Calculated properties

CaMg2Sn2 [I4/mmm] / r²SCAN / energy of formation: -0.35 eV/atom
magnesium zinc oxide (MgZn2O3) [No. 164] / HSE06 / energy of formation: -1.88 eV/atom
Ca3Rh2H9 [P-3m1] / GGA-PBEsol / energy of formation: -0.61 eV/atom
BaNiPH [No. 123] / r²SCAN / energy of formation: -0.76 eV/atom
yttrium osmium iodide (Y2Os2I) [No. 166] / r2SCAN+rVV10 / energy of formation: -0.61 eV/atom
CaSnP2Se6 [No. 4] / r²SCAN / energy of formation: -0.67 eV/atom
barium magnesium silver silicide (BaMg2Ag4Si2) [No. 123] / r²SCAN / energy of formation: -0.24 eV/atom
Cu2SbS4 [P-3m1] / GGA-PBEsol / energy of formation: -0.24 eV/atom
intermetallic PtCu3 [No. 221] / r²SCAN / energy of formation: -0.16 eV/atom; vs observed: formation enthalpy -43.19 kJ/mol (powder, direct synthesis calorimetry)
intermetallic Rb3AuPb4 [No. 44] / r2SCAN+rVV10 / energy of formation: -0.30 eV/atom
copper tin arsenide (CuSn3As4) [No. 215] / r2SCAN+rVV10 / energy of formation: -0.04 eV/atom
potassium aluminum antimonide (K3AlSb2) [No. 72] / r2SCAN+rVV10 / energy of formation: -0.56 eV/atom